{"compound": "W3SiN6", "space_group": "No. 187", "method": "DFT (r2SCAN)", "volume [Å³ per atom]": 11.2}
{"compound": "In2NbO5", "space_group": "Pc", "method": "DFT (r2SCAN)", "volume [Å³ per atom]": 13.7}
{"compound": "MnRu2O6", "space_group": "P-31m", "method": "hybrid DFT (HSE06)", "volume [Å³ per atom]": 10.9}
{"compound": "Ga2MoO6", "space_group": "P-1", "method": "r²SCAN+U", "density [g/cm³]": 5.59}
{"compound": "FeWBr3Cl3", "space_group": "No. 51", "method": "r²SCAN+U+rVV10", "volume [Å³ per atom]": 27.0}
{"compound": "Ba2LaSc2AlO8", "space_group": "No. 26", "method": "DFT (r2SCAN)", "magnetic moment [μB per atom]": 0.00}
{"compound": "Cr2GeO5", "space_group": "No. 164", "method": "r²SCAN+U", "volume [Å³ per atom]": 10.9}
{"compound": "CuCo2O4", "space_group": "I41/amd", "system": "element: Co", "method": "PBEsol+U+V (U and V by linear response)", "largest moment of an atom by PBEsol+U+V [μB]": 0.75}
{"compound": "Sc2O3", "space_group": "No. 167", "method": "hybrid DFT (HSE06)", "calculated least direct gap [eV]": 6.19, "density [g/cm³]": 3.94, "energy above competing phases [meV/atom]": 40, "experiment": "Sc2O3 (Ia-3): density 3.864 g/cm³ (powder, given as specific gravity); Sc2O3 (bixbyite, Ia-3): band gap 6.3 eV"}
{"compound": "IrSb2O5", "space_group": "P21/c", "method": "r²SCAN+rVV10", "density [g/cm³]": 8.75, "energy above competing phases [meV/atom]": 100, "cohesive energy [eV/atom]": 4.69, "states at Fermi level [per eV per atom]": 0.13}
{"compound": "YCuSe2", "space_group": "No. 156", "method": "r²SCAN+rVV10", "magnetic moment [μB per atom]": 0.00}
{"compound": "Ga8PbAs6Te", "space_group": "No. 216", "method": "DFT (r2SCAN)", "magnetic moment [μB per atom]": 0.00}
{"compound": "NiTiB6N6F6", "space_group": "No. 149", "method": "DFT (r2SCAN)", "bulk modulus [GPa]": 81}
{"compound": "Gd2PdAuSe5", "space_group": "P-1", "method": "r²SCAN+rVV10", "remark": "the magnetic order is undecided", "magnetic moment [μB per atom]": 0.00}
{"compound": "CaAl2ThO6", "space_group": "No. 31", "method": "DFT (r2SCAN)", "magnetic moment [μB per atom]": 0.00}
{"compound": "CdSnSb2", "space_group": "P-4m2", "method": "r²SCAN+rVV10", "calculated band gap [eV]": 0.00}
{"compound": "AuBO2", "space_group": "No. 4", "method": "DFT (r2SCAN)", "formation energy [eV per atom]": -1.57}
{"compound": "LaSb2", "space_group": "No. 12", "system": "no spin", "method": "r²SCAN+rVV10", "formation energy [eV per atom]": -1.04, "experiment": "LaSb2 (Cmce): formation enthalpy -276 kJ/mol (300 K, direct-reaction isoperibol calorimetry)"}
{"compound": "Cs3Fe2GaO6", "space_group": "P21", "method": "DFT (r2SCAN)", "density [g/cm³]": 5.14, "energy above competing phases [meV/atom]": -4, "cohesive energy [eV/atom]": 4.45}
{"compound": "NiCoIr2O6", "space_group": "No. 146", "method": "r²SCAN+U", "volume [Å³ per atom]": 10.4}
{"compound": "Ca2SnPF3", "space_group": "No. 1", "method": "DFT (r2SCAN)", "magnetic moment [μB per atom]": 0.00}
{"compound": "Cu2PF", "space_group": "No. 2", "method": "r²SCAN+rVV10", "magnetic moment [μB per atom]": 0.00}
{"compound": "Cu3Te4Cl4", "space_group": "No. 64", "method": "r²SCAN+rVV10", "density [g/cm³]": 4.89, "energy above competing phases [meV/atom]": 40, "cohesive energy [eV/atom]": 2.94}
{"compound": "Th2N2Se", "space_group": "No. 164", "method": "DFT (r2SCAN)", "density [g/cm³]": 9.32, "energy above competing phases [meV/atom]": -305, "cohesive energy [eV/atom]": 7.00, "experiment": "density 9.43 g/cm³ (Ce2O2S type, X-ray density, X-ray diffraction)"}
{"compound": "HfGeF8", "space_group": "No. 65", "method": "r²SCAN+rVV10", "calculated band gap [eV]": 5.94}
{"compound": "MoRh8", "space_group": "No. 12", "method": "DFT (r2SCAN)", "density [g/cm³]": 12.22, "energy above competing phases [meV/atom]": 12, "cohesive energy [eV/atom]": 5.59, "states at Fermi level [per eV per atom]": 0.86}
{"compound": "KTlBr4", "space_group": "No. 19", "method": "r²SCAN+rVV10", "shear modulus [GPa]": 7, "Young's modulus [GPa]": 17}
{"compound": "L21 Co2HfAl", "method": "DFT (r2SCAN)", "largest atomic moment [μB]": 1.17, "magnetisation [T]": 0.00, "size of the spin polarisation at Fermi level [%]": 0.00, "lead of parallel spins over the best other order [meV per magnetic atom]": -37, "experiment": "saturation moment per atom 0.203 μB (at 4.2 or 5 K)"}
{"compound": "SnMo2O7", "space_group": "No. 14", "method": "r²SCAN+rVV10", "volume [Å³ per atom]": 11.7}
{"compound": "AsTeO4Br", "space_group": "No. 62", "method": "r²SCAN+rVV10", "calculated least direct gap [eV]": 3.59}
{"compound": "MnSi2B2O8", "space_group": "No. 14", "method": "r²SCAN+U", "remark": "the magnetic order is undecided", "magnetic moment [μB per atom]": 0.00}
{"compound": "Sn2SiO6", "space_group": "P42/mnm", "method": "r²SCAN+rVV10", "density [g/cm³]": 6.38, "energy above competing phases [meV/atom]": 104, "cohesive energy [eV/atom]": 5.42}